When ZnTe (F-43m) is measured, the highest zone-centre phonon is 177 cm⁻¹ (zinc blende, single crystal, 300 K, off-resonance Raman). Within PBE0, zinc-blende ZnTe (remark: without LO-TO splitting) is found to have an ω_max(Γ) of 175 cm⁻¹. As measured, GaN (P63mc) has a C33 of 398 GPa (wurtzite), a C44 of 105 GPa (wurtzite, single crystal, bulk) and a C66 of 115.1 GPa (wurtzite, single crystal, 303 K, resonant ultrasound spectroscopy with laser-Doppler interferometry). Within r2SCAN0, wurtzite GaN (P6_3mc) is found to have an elastic modulus C33 of 428 GPa, an elastic modulus C44 of 106 GPa and an elastic modulus C66 of 123 GPa. In the lab, Y2O3 (Ia-3) shows a formation enthalpy of -3.9494 eV/atom (298 K). Within HSE06, cubic Y2O3 is found to have an E_form of -3.72 eV/atom. Experimentally, CsCl (Pm-3m) has a C44 of 8 GPa (single crystal, 293 K, ultrasonic). B2 CsCl was studied in vdW-DF3-opt2, where its elastic modulus C33 equals 39.4 GPa, its elastic modulus C44 equals 11.2 GPa and its elastic modulus C66 equals 11.2 GPa. As measured, Cs2Hg3S4 (Ibam) has a volume of 29.19 Å³/atom (293 K, diffraction). orthorhombic Cs2Hg3S4 (Ibam) was studied in r2SCAN-L, where its volume equals 30.1 Å^3/atom. In the lab, HgIn2Te4 (I-42m) shows a C33 of 44.7 GPa (defect stannite, single crystal, 77 K, ultrasonic), a C44 of 21.4 GPa (defect stannite, single crystal, 77 K or room temperature, ultrasonic pulse superposition) and a C66 of 24.1 GPa (defect stannite, single crystal, 77 K, ultrasonic). tetragonal HgIn2Te4 (I-42m) was studied in revPBE, where its elastic modulus C33 equals 25.5 GPa, its elastic modulus C44 equals 13.0 GPa and its elastic modulus C66 equals 19.4 GPa. Within r2SCAN, LaCuOSe (P4/nmm) is found to have an E_form of -2.22 eV/atom. As measured, CsI (Pm-3m) has a formation enthalpy of -347 kJ/mol (CsCl type). CsCl-type CsI (Pm-3m) was studied in r2SCAN0, where its E_form equals -1.85 eV/atom. Measurements on CaSi2O5 (P-1) find a formation enthalpy of -2483 kJ/mol (by high-temperature oxide melt calorimetry). Within PBE+D3, monoclinic CaSi2O5 is found to have an E_form of -2.95 eV/atom. In the lab, LiCaAlF6 (P-31c) shows a = 5.007, c = 9.642 Å (diffraction). Within HSEsol, trigonal LiCaAlF6 (P-31c) is found to have a lattice parameter along the a axis of 4.963 angstrom and a unit-cell edge length c of 9.605 angstrom. Experimentally, LiF (Fm-3m) has a C44 of 63.5 GPa (293 K). griceite (LiF) was studied in PBE, where its elastic modulus C33 equals 108 GPa, its elastic modulus C44 equals 60.3 GPa and its elastic modulus C66 equals 60.3 GPa. B2 LuPd was studied in LAK, where its E_form equals -0.81 eV/atom.